DFT results

compound & space group & case & method & average volume per atom [Å³ per atom] & experiment \\
\hline
chalcopyrite-type ZnGeP₂ & - & - & MACE-MPA-0 (machine-learned potential) & 20.6 & volume = 20.05 Å³/atom (diffraction) \\
InS & Pnnm, #58 & biaxially strained by -0.8% in the (001) plane & DFT (r2SCAN) & 24.6 & unstrained InS (Pnnm): volume = 23.29 Å³/atom (diffraction) \\